Calculated properties

Within PET-MAD, by classical dynamics, LiRhSiO4 in Imma, no. 74 (element: Li, temperature: 1200, vacancies: 2) (remark: perhaps an upper limit) is found to have a log10 Li self-diffusivity (or upper limit) in MD simulations with a universal machine-learned force field at T = 1200 K and 2% Li-site vacancy concentration of -5.55 cm²/s. Within r²SCAN, Suzuki-type Na6MgCl8 is found to have a volume of 23.1 Å³/atom. Cs2TlBiF6 in Fm-3m was studied in r²SCAN, where its enthalpy of formation equals -2.60 eV atom⁻¹. Within GGA-PBEsol, TlAgTe in F-43m, no. 216 is found to have a mass density of 8.81 g/cm^3. Within r2SCAN+U+rVV10, Mn12F23 in Cmmm (remark: the magnetic order is undecided) is found to have a magnetic moment per atom of 0.00 μ_B/atom. TiFe in Cmmm, no. 65 was studied in r²SCAN, where its magnetic moment per atom equals 0.20 μ_B/atom. Dy3HgC in Pm-3m, no. 221 was studied in r2SCAN+rVV10, where its enthalpy of formation equals -0.53 eV atom⁻¹. Within r2SCAN+U, CaNi(TeO3)2 in P-1, no. 2 is found to have a magnetic moment per atom of 0.00 μ_B/atom. Within r2SCAN+U+rVV10, Mn2Mo3O8 in R3m, no. 160 is found to have a volume of 11.8 Å³/atom. As measured, Mn2Mo3O8 (P63mc) has a volume of 11.50 Å³/atom (diffraction). CsBiF6 in R-3 was studied in PBE0, where its magnetic moment per atom equals 0.00 μ_B/atom. ScMgH5 in P4/mmm, no. 123 was studied in r²SCAN, where its volume equals 7.5 Å³/atom. CaIrNbO6 in P21 was studied in r2SCAN+rVV10, where its largest atomic magnetic moment equals 0.79 μB, its magnetisation μ_0M equals 0.21 T, its magnitude of the spin polarisation of the Fermi-level density of states equals 98 % and its min(E_non-FM) − E_FM equals 45 meV per magnetic atom.